## TiO2(B) in C2/m
PBEsol results
G_H: 64.16 GPa
E_Hill: 173.4 GPa
ν (Hill average): 0.352
polycrystalline P-wave velocity: 8.654 km s⁻¹
speed of sound (shear waves, polycrystal): 4.140 km s⁻¹
measured: TiO2 (phase not stated): Young's modulus 290 GPa (ceramic); TiO2 (rutile, P42/mnm): shear modulus 112.4 GPa (ultrasonic), Poisson's ratio 0.28, longitudinal speed of sound 9400 m/s (average value), transverse speed of sound 5.14 km/s (polycrystal, Hill average from single-crystal data)

## rhombohedral AgLiF2 in R-3m
PBEsol results
G_H: 15.16 GPa
E_Hill: 42.28 GPa
elastic modulus C11: 96.40 GPa
elastic modulus C12: 37.47 GPa
elastic modulus C13: 32.79 GPa

## tetragonal HfBe12 in I4/mmm
PET-OMat-S (machine-learned potential) results
G_H: 129.9 GPa
E_Hill: 287.0 GPa
elastic modulus C11: 349.6 GPa
elastic modulus C12: -12.29 GPa
elastic modulus C13: 40.64 GPa
elastic modulus C33: 254.6 GPa

## monoclinic Ni4PtCo3Si4 in Pm
SevenNet-0 (machine-learned potential) results
G_H: 42.45 GPa
E_Hill: 118.5 GPa

## cubic ordered Ga0.25Sc0.75N in P-43m
PBEsol results
G_H: 45.61 GPa
E_Hill: 124.5 GPa
elastic modulus C11: 186.2 GPa
elastic modulus C12: 136.8 GPa
elastic modulus C44: 68.73 GPa

## Pb4CdSe3Te2 in Cm
GFN1-xTB (tight binding) results
G_H: 24.17 GPa
E_Hill: 65.28 GPa
ν (Hill average): 0.350
polycrystalline P-wave velocity: 3.476 km s⁻¹
speed of sound (shear waves, polycrystal): 1.669 km s⁻¹
θ_D^el: 185.3 K

## cubic ordered AlSb0.75As0.25 in P-43m
PET-OMat-S (machine-learned potential) results
G_H: 30.12 GPa
E_Hill: 75.65 GPa
elastic modulus C11: 79.36 GPa
elastic modulus C12: 37.83 GPa
elastic modulus C44: 38.64 GPa

## B2NP in P-6m2
GFN1-xTB (tight binding) results
remark: doubtful: it relaxed to a cell whose proportions differ from the given one's by over 8%
G_H: 18.46 GPa
E_Hill: 52.36 GPa
elastic modulus C11: 403.5 GPa
elastic modulus C12: 391.4 GPa
elastic modulus C13: 12.00 GPa
elastic modulus C33: 30.16 GPa

## rhombohedral TiCdO3 in R3c
PBEsol results
G_H: 64.00 GPa
E_Hill: 167.9 GPa
elastic modulus C11: 297.6 GPa
elastic modulus C12: 147.5 GPa
elastic modulus C13: 87.65 GPa
measured: TiCdO3 (perovskite, Pnma): shear modulus 98 GPa (isotropic aggregate value)

## antifluorite Mg2C
LDA results
G_H: 89.54 GPa
E_Hill: 208.4 GPa
elastic modulus C11: 301.9 GPa
elastic modulus C12: 3.98 GPa
elastic modulus C44: 62.87 GPa

## CsY2CuS4 in Cmcm
PBEsol results
G_H: 33.76 GPa
E_Hill: 85.16 GPa

## B1 PbSe
PBEsol results
G_H: 30.18 GPa
E_Hill: 76.26 GPa
elastic modulus C11: 138.6 GPa
elastic modulus C12: 11.30 GPa
elastic modulus C44: 17.36 GPa
measured: shear modulus 25.4 GPa, Young's modulus 64.3 GPa (polycrystal, resonant ultrasound spectroscopy), C11 117.8 GPa (cubic, single crystal, 298 K), C12 19 GPa (cubic), C44 15.53 GPa (cubic, single crystal, 298 K)

## trigonal MgSiN2 in P3m1
PET-OMat-S+D3(BJ) (machine-learned potential) results
G_H: 87.77 GPa
E_Hill: 222.0 GPa
elastic modulus C11: 295.4 GPa
elastic modulus C12: 106.0 GPa
elastic modulus C13: 68.03 GPa
elastic modulus C33: 340.7 GPa
measured: MgSiN2 (Pna21): shear modulus 113 GPa (powder), Young's modulus 281 GPa (ceramic)

## c-Si
MACE-MPA-0 (machine-learned potential) results
G_H: 49.17 GPa
E_Hill: 124.0 GPa
elastic modulus C11: 127.3 GPa
elastic modulus C12: 65.85 GPa
elastic modulus C44: 67.37 GPa
ν (Hill average): 0.261
measured: shear modulus 65 GPa, Young's modulus 165 GPa, C11 165.7 GPa (cubic, single crystal), C12 63.9 GPa (diamond, single crystal, pure), C44 79.6 GPa (single crystal, 298 K, adiabatic), Poisson's ratio 0.28 (298 K)

## cubic LaB6 in Pm-3m
MACE-MPA-0 (machine-learned potential) results
G_H: 104.3 GPa
E_Hill: 267.0 GPa
elastic modulus C11: 417.9 GPa
elastic modulus C12: 94.19 GPa
elastic modulus C44: 77.14 GPa
ν (Hill average): 0.280
measured: Young's modulus 479 GPa (CaB6 type), C11 453.3 GPa (single crystal, 300 K, sound velocity), C12 18.2 GPa (single crystal, 300 K, sound velocity), C44 84 GPa (single crystal, 200 K, ultrasonic), Poisson's ratio 0.2

## rhombohedral ordered In0.5Ga0.5AlO3 in R3
MACE-MPA-0+D3(BJ) (machine-learned potential) results
G_H: 104.2 GPa
E_Hill: 266.7 GPa
elastic modulus C11: 382.9 GPa
elastic modulus C12: 162.8 GPa
elastic modulus C13: 110.9 GPa
elastic modulus C33: 302.8 GPa